{"formula": "VZnGa", "sg": "P63/mmc, hexagonal", "xc": "LDA", "remark": "doubtful: it includes the strain energy of another functional's geometry", "formation energy from the elements [eV per atom]": -0.03}
{"formula": "In2GaPAs2", "sg": "Pm, monoclinic", "xc": "PBEsol", "V/N [A^3/atom]": 25.4}
{"formula": "BaLuTe2Cl", "sg": "P4/mmm", "xc": "PET-MAD-S 1.6 (machine-learned potential)", "V/N [A^3/atom]": 34.5}
{"formula": "trigonal potassium hexafluorogermanate", "xc": "GW (G₀W₀@PBE)", "computed bandgap [eV]": 10.51}
{"formula": "SnSbSe2", "sg": "P21/m", "xc": "HSE06", "remark": "doubtful: it includes the strain energy of another functional's geometry", "formation energy from the elements [eV per atom]": -0.23}
{"formula": "CdHg4Se5", "sg": "I-4, tetragonal", "case": "ε_biax = -4.5% in the (001) plane", "xc": "LDA", "computed bandgap [eV]": 0.00}
{"formula": "Ru2NiCuAl2", "sg": "P4mm, tetragonal", "case": "10 GPa", "xc": "PBEsol", "D(E) averaged from about 0.4 eV below to about 0.4 eV above EF [states/eV per atom]": 0.810}
{"formula": "Ba4CuAgO8", "sg": "Cmmm, orthorhombic", "xc": "PBEsol+DMFT", "computed bandgap [eV]": 0.00}
{"formula": "FeSbTe", "sg": "P21/c, monoclinic", "case": "+2.25% uniaxial deformation along [100], cell otherwise fixed", "xc": "HSE06", "computed bandgap [eV]": 0.74}
{"formula": "Nb4GaC3", "sg": "P63/mmc, hexagonal", "case": "ε_biax = -1.6% in the (0001) plane", "xc": "PET-MAD-S 1.6 (machine-learned potential)", "V/N [A^3/atom]": 12.7}
{"formula": "neptunium", "sg": "Im-3m, cubic", "xc": "WC", "D(E) averaged from about 0.2 eV below to about 0.2 eV above EF [states/eV per atom]": 3.301, "Fermi-surface average of vF [10⁵ m/s]": 2.930}
{"formula": "Ta8V", "sg": "I4/mmm, tetragonal", "xc": "MACE-MPA-0 (machine-learned potential)", "V/N [A^3/atom]": 17.7}
{"formula": "Pd3S", "sg": "Cmcm, orthorhombic", "case": "ε_biax = -2% in the (010) plane", "xc": "WC", "D(E) averaged from about 0.2 eV below to about 0.2 eV above EF [states/eV per atom]": 0.363}
{"formula": "Ni3Al2", "sg": "P4/mbm", "case": "at 6 GPa", "xc": "PBEsol", "D(E) averaged from about 0.2 eV below to about 0.2 eV above EF [states/eV per atom]": 0.540}
{"formula": "VCrB4", "sg": "Pmma", "xc": "PBEsol", "net magnetic moment μ [μB per atom]": 0.16}
{"formula": "Cs3Tl2GaO6", "sg": "C2/m, monoclinic", "case": "ε_biax = -0.75% in the (010) plane", "xc": "HSE06", "longest Cs–X distance (X = first-shell neighbor) [Å]": 3.471, "out-of-plane strain ε⊥ for the (010) orientation [%]": 0.935}
{"formula": "MoNb2Se3Te3", "sg": "P3m1, trigonal", "xc": "HSE06", "remark": "doubtful: it includes the strain energy of another functional's geometry", "formation energy from the elements [eV per atom]": -0.58}
{"formula": "FeMoS4Cl", "sg": "P4/nmm, tetragonal", "xc": "sX-LDA", "net magnetic moment μ [μB per atom]": 0.00}
{"formula": "ZrNbW4Cr2N4", "sg": "I4mm, tetragonal", "case": "+2.4% [001] uniaxial strain", "xc": "PBEsol", "computed bandgap [eV]": 0.00}
{"formula": "LuGa2Al2", "sg": "I4/mmm, tetragonal", "case": "biaxially strained by +2% in the (001) plane, cell otherwise fixed", "xc": "HSE06", "computed bandgap [eV]": 0.00}
{"formula": "potassium pentaselenide", "sg": "C2/m, monoclinic", "xc": "LDA", "hole effective mass mh* harmonically averaged over directions [mₑ]": 0.474}
{"formula": "ZnHgSSe", "sg": "P3m1, trigonal", "case": "biaxially strained by -4.5% in the (10-10) plane, cell otherwise fixed", "xc": "PBEsol", "lowest Γ-point phonon frequency excluding acoustic modes (imaginary reported as negative) [cm^-1]": 17.16}
{"formula": "MgZn3S4", "sg": "R3m", "xc": "HSE06", "computed bandgap [eV]": 3.46, "expt.": "Zn0.75Mg0.25S (alloy, P63mc): band gap = 3.95 eV (film, 300 K, optical transmission)"}
{"formula": "brownmillerite barium indate", "case": "-1% [010] uniaxial strain", "xc": "TASK", "computed Eg (direct) [eV]": 2.229, "expt.": "Ba2In2O5 (Ima2): optical gap = 2.94 eV (at an unstated temperature, by diffuse reflectance spectroscopy, on a polycrystal)"}
{"formula": "V3Ag", "sg": "Pm-3m, cubic", "xc": "AM05", "D(E) averaged from about 0.2 eV below to about 0.2 eV above EF [states/eV per atom]": 1.634, "Fermi-surface average of vF [10⁵ m/s]": 2.423}
{"formula": "Sr2Cu3O5", "sg": "Cmmm, orthorhombic", "case": "-0.8% [100] uniaxial strain", "xc": "HSE06", "V/N [A^3/atom]": 13.2}
{"formula": "Sn4HgSeTe4", "sg": "I4mm", "xc": "HSEsol", "D(E) averaged from about 0.2 eV below to about 0.2 eV above EF [states/eV per atom]": 0.210}
{"formula": "Eu2Zn7Al", "sg": "P-4m2", "case": "+1% uniaxial strain along [110]", "xc": "PBEsol", "computed bandgap [eV]": 0.00}
{"formula": "niccolite (nickel arsenide)", "case": "ε_biax = +3% in the (10-10) plane", "xc": "PET-OMat-S (machine-learned potential)", "E_strain [meV per atom]": 12.65, "mean in-plane stress (negative in compression) [GPa]": 4.736}
{"formula": "Bi2GeN2O2", "sg": "P-3m1, trigonal", "xc": "GW (G₀W₀@r2SCAN)", "computed Eg (direct) [eV]": 1.967, "optical transition energy (median) [eV]": 5.361}
{"formula": "Fe2NiB", "sg": "Pnma", "case": "+4.5% shear strain between [001] and [100]", "xc": "PBEsol", "D(E) averaged from about 0.4 eV below to about 0.4 eV above EF [states/eV per atom]": 0.884, "spin polarization near the Fermi level [%]": -14.09, "largest atomic spin magnetic moment [μB]": 1.855, "E_strain [meV per atom]": 6.121, "shear stress [GPa]": 4.685}
{"formula": "HfTiS2Se2", "sg": "Cm, monoclinic", "xc": "SCAN+rVV10", "remark": "doubtful: it includes the strain energy of another functional's geometry", "formation energy from the elements [eV per atom]": -1.51}